Calculated properties

Task: estimate the DFT-PBEsol result for Mg2CdHgTe4 [P3m1] (+1% biaxial strain in the (0001) plane).
Answer: theoretical Eg (direct) 0.537 eV

Q: What does DFT-HSE06 give for ordered Ga₀.₅Al₀.₅BAs₂ [Cm, monoclinic] (in the GaAlB₂P₄ lattice)?
A: The theoretical Eg (direct) is 1.377 eV.

Task: estimate the r²SCANh result for B2 SrTe.
Answer: theoretical Eg (direct) 1.328 eV
When SrTe (Fm-3m) is measured, the smallest direct gap is 3.6 eV (optical spectroscopy).

Q: What does DFT-HSE06 give for BaSrWMoO8 [I-4]?
A: The theoretical Eg (direct) is 5.784 eV.

Task: estimate the B3PW91 result for ordered Sc₀.₅Ga₀.₂₅Al₀.₂₅N [P2/m, monoclinic] (uniaxially strained by +2% along [100], zero transverse strain).
Answer: theoretical Eg (direct) 2.687 eV

Q: What does evGW0@r²SCAN give for C2Br4S2 [P21/c]?
A: The theoretical Eg (direct) is 4.583 eV.

Task: estimate the DFT-HSE06 result for the strontium silver copper sulfide Sr₂AgCuS₄ [C2/m, monoclinic].
Answer: theoretical Eg (direct) 1.269 eV

Q: What does DFT (LDA) give for LaAuOS [Cmme, orthorhombic]?
A: The theoretical Eg (direct) is 0.844 eV.

Task: estimate the DFT-PBEsol result for the rubidium platinum selenide Rb₂PtSe₂ [Immm, orthorhombic] (in the Rb₂PtS₂ lattice).
Answer: theoretical Eg (direct) 1.691 eV

Q: What does r²SCAN+D3(BJ)-ATM give for ordered Mg₀.₇₅Cd₀.₂₅S₀.₂₅Te₀.₇₅ [R3m, rhombohedral]?
A: The theoretical Eg (direct) is 2.192 eV.

Task: estimate the mTASK result for the potassium lithium bismuth antimonide K₂Li₄BiSb [Pmm2, orthorhombic] (under uniaxial strain of -1.5% in the [001] direction).
Answer: theoretical Eg (direct) 3.260 eV

Q: What does r²SCAN50 give for In2Ga2S3Se [P3m1]?
A: The theoretical Eg (direct) is 4.308 eV.

Task: estimate the evGW0@r²SCAN result for CaHN [Pnma].
Answer: theoretical Eg (direct) 4.261 eV

Q: What does GW (G0W0@r²SCAN) give for the scandium indium yttrium nitride Sc₂In₂YN₅ [R3̄m, rhombohedral]?
A: The theoretical Eg (direct) is 2.031 eV.

Q: What does DFT-PBEsol give for Sc3TaO7 [C2221]?
A: The theoretical Eg (direct) is 3.552 eV.

Task: estimate the LMBJ result for the cadmium tin oxide CdSnO₃ [R3c, rhombohedral].
Answer: theoretical Eg (direct) 2.893 eV
Experimentally, CdSnO3 (Pnma) has an optical gap of 3.0 eV (at an unstated temperature).

Task: estimate the DFT-HSE06 result for rock salt ZnO [Fm3̄m, cubic].
Answer: theoretical Eg (direct) 3.733 eV
Experiment gives ZnO (hexagonal, P63mc) a band gap of 3.35 eV.

Q: What does DFT-HSE06 give for Cs2CaCd2Se4 [C2/m] (-1% biaxial strain in the (010) plane)?
A: The theoretical Eg (direct) is 2.471 eV.

Q: What does DD-RSH-CAM give for Ge₂SiN₄ [Fd3̄m, cubic] (under biaxial strain of +2% in the (111) plane)?
A: The theoretical Eg (direct) is 3.300 eV.

Task: estimate the DFT-HSE06 result for zinc blende BP (under biaxial strain of -2% in the (110) plane).
Answer: theoretical Eg (direct) 4.146 eV
Experimentally, BP (F-43m) has a smallest direct gap of 4.25 eV (film, photo- and electroreflectance).

Task: estimate the DFT-HSE06 result for Sr4SnTe5 [I4/mmm] (-0.75% uniaxial strain along [001]).
Answer: theoretical Eg (direct) 1.220 eV

Task: estimate the DD-RSH-CAM result for ordered In₀.₂Al₀.₈Sb₀.₆As₀.₄ [I4̄m2, tetragonal].
Answer: theoretical Eg (direct) 1.581 eV

Task: estimate the PBE0 result for Au2GaAlO4 [Pnnm].
Answer: theoretical Eg (direct) 2.216 eV

Q: What does HSE06+D3 give for beta-InSe (under uniaxial strain of +1% in the [112̄0] direction)?
A: The theoretical Eg (direct) is 1.195 eV.
As measured, unstrained InSe (P63/mmc) has a band gap of 1.34 eV (12 K, photoluminescence).

Task: estimate the r²SCAN+D3(BJ) result for the sodium cadmium phosphide NaCdP [P6̄m2, hexagonal].
Answer: theoretical Eg (direct) 0.493 eV

Task: estimate the HISS result for ordered CuScSe₀.₅S₀.₅Te [C2, monoclinic].
Answer: theoretical Eg (direct) 1.271 eV and hole eff. mass (directional harmonic avg.) 0.324 m_e

Q: What does DFT-PBEsol give for PbSnSeTe [R3m, rhombohedral] (remark: doubtful: the gap is so narrow that the bands may be crossed or inverted)?
A: The theoretical Eg (direct) is 0.112 eV.

Q: What does DFT-PBEsol give for the calcium cadmium zinc telluride CaCdZn₂Te₄ [P4̄m2, tetragonal]?
A: The theoretical Eg (direct) is 1.094 eV.

Task: estimate the r²SCAN0 result for the palladium platinum tin sulfide PdPtSn₂S₈ [P1̄, triclinic].
Answer: theoretical Eg (direct) 2.494 eV

Task: estimate the MN15-L result for Fe2GaV [Fm-3m] (-1.5% biaxial strain in the (001) plane).
Answer: theoretical Eg (direct) 0.424 eV

Q: What does DFT (LDA) give for RbK₄CuO₂S [P4/mmm, tetragonal]?
A: The theoretical Eg (direct) is 1.314 eV.

Q: What does DD-r²SCANH give for SO₂Cl₂ [Fdd2, orthorhombic] (under 4 GPa)?
A: The theoretical Eg (direct) is 7.435 eV.